Simulation summary

InGa3PAs3 (Pmm2), uniaxially strained by +1.5% along [010]
functional: HSE03
calculated bandgap energy: 0.75 eV

mercury manganese sulfide HgMnS2 (Cm)
functional: mBJ
max. atomic spin moment ms: 4.304 Bohr magnetons

bismuth sulfide Bi2S3 (R-3m), (0001) plane strained biaxially by -1.5%
functional: rev-vdW-DF2
energy relative to the unstrained structure: 3.728 meV per atom
average in-plane normal stress (+ tensile, − compressive): -1.500 GPa

kyanite (Al2SiO5) (P-1), +3% uniaxial strain along [001], other dimensions held
functional: SCAN
calculated bandgap energy: 6.20 eV
measured: unstrained Al2SiO5 (kyanite, P-1): band gap 9.4 eV (300 K, normal-incidence specular reflectance)

HgZnSeTe (P3m1)
functional: DFT (LDA)
E_f: -0.21 eV/atom

LaLuO3 (P3m1)
functional: DFT-PBE
remark: doubtful
average electron effective mass: 1.22 m0

europium indium silicide Eu3In4Si6 (P-3m1)
functional: PBE+U
E_f: -0.19 eV/atom

magnesium iron cobalt oxide Mg3FeCoO6 (R-3c)
functional: PBE+U
E_f: -2.15 eV/atom

Ga2PBr (P4/mmm)
functional: DFT-PBEsol
volume per atom: 19.5 Å^3/atom

In3GaTeSe3 (Cm), uniaxially strained by -1% along [001]
functional: DFT (LDA)
volume per atom: 28.6 Å^3/atom

TlBr (Cmcm)
functional: HSE06@PBE
calculated bandgap energy: 2.74 eV
measured: TlBr (Pm-3m): band gap 2.7 eV

chromium titanium niobium nitride CrTi4NbN6 (P-3m1), uniaxially strained by +0.5% along [0001]
functional: DFT-PBEsol
mean lateral strain ε_lat: -0.135 %

Zr3Si5C8 (P3m1), [0001] axis strained by +2%, remaining dimensions unchanged
functional: hybrid DFT (HSE06)
calculated lowest direct bandgap: 1.510 eV

niobium telluride NbTe2, nanosheet
functional: revPBE
density of states within about 0.2 eV of the Fermi energy: 1.042 states/eV per atom
mean 2D Young's modulus: 53.84 N/m

hexagonal BN, [1-100] axis strained by +3%, remaining dimensions unchanged
functional: rev-vdW-DF2
average distance from each atom to its closest neighbor: 1.464 Å
minimum first-shell distance around N: 1.464 Å
d_max from N to its first coordination shell: 1.486 Å

Rb3Cl2I (P-6m2)
functional: HSE06@PBE
calculated lowest direct bandgap: 4.536 eV

w-InN, under 3 GPa pressure
functional: DFT-PBE
volume per atom: 15.7 Å^3/atom
measured: InN (P63mc) at ambient pressure: volume 15.39 Å³/atom (diffraction)

Ge6SiC5 (Cm), at 8 GPa
functional: DFT-PBEsol
density of states within about 0.4 eV of the Fermi energy: 0.192 states/eV per atom

SnAl2 (P-3m1)
functional: SCAN
density of states within about 0.2 eV of the Fermi energy: 0.456 states/eV per atom
average Fermi velocity: 14.09 10⁵ m/s

tungsten tantalum silicide WTaSi2 (Pmc21)
functional: DFT-PBEsol
E_f: -0.27 eV/atom

Mo2S3Te (P3m1)
functional: PBE+D3(BJ)
unit cell dimension a: 3.229 Å
c-axis length: 12.44 Å
calculated density: 6.144 g/cm³
average distance from each atom to its closest neighbor: 2.458 Å

magnesium zinc oxide Mg3Zn2O5 (I4/mmm)
functional: DFT-PBEsol
E_f: -2.25 eV/atom

thallium silver selenide Tl5AgSe3 (P-62m)
functional: PET-OMat-S (machine-learned potential)
E_f: -0.24 eV/atom

Ti6GaBSb (P-6), uniaxially strained by +0.5% along [0001]
functional: DFT-PBE
density of states within about 0.2 eV of the Fermi energy: 0.682 states/eV per atom
energy relative to the unstrained structure: 0.093 meV per atom
uniaxial tensile stress (negative in compression): 0.765 GPa

LiZnPS4 (I-4), under 2 GPa pressure
functional: DFT-PBE
remark: without LO-TO splitting
highest-frequency Γ mode without LO–TO splitting: 541 cm^-1

hexagonal Ce3Al
functional: DFT-PBE
unit cell dimension a: 6.703 Å
c-axis length: 5.300 Å
calculated density: 7.203 g/cm³
average distance from each atom to its closest neighbor: 3.027 Å
measured: a = 7.04, c = 5.45 Å (hexagonal), density 6.342 g/cm³ (hexagonal, X-ray density)

CaMnOS (Pmmm)
functional: DFT-PBE
E_f: -1.48 eV/atom

tungsten molybdenum sulfide WMoS4 (P-6m2), (0001) plane strained biaxially by +2.4%
functional: PBEsol+SOC
reciprocal of the direction-averaged inverse hole effective mass: 0.590 m0

magnesium zinc oxide MgZnO2 (R-3m)
functional: PET-MAD-S 1.6 (machine-learned potential)
energy relative to the Pm phase: -5.73 meV per atom

VCoSi4 (R-3m)
functional: SevenNet-l3i5 (machine-learned potential)
remark: without LO-TO splitting
highest-frequency Γ mode without LO–TO splitting: 446 cm^-1

SiO2 (Fd-3m), under 1.5 GPa pressure
functional: DFT-PBE
average electron effective mass: 0.59 m0
measured: SiO2 (amorphous): electron mass 0.5 m_e (film, tunnelling effective mass, thermally grown thin oxide, Fowler-Nordheim tunnelling)

SiGe (P3m1), under 2 GPa pressure
functional: DFT-PBE
remark: without LO-TO splitting
highest-frequency Γ mode without LO–TO splitting: 487 cm^-1
measured: Si0.5Ge0.5 (diamond-type random alloy, Fd-3m): highest zone-centre phonon 490 cm⁻¹ (film, 300 K, Raman scattering)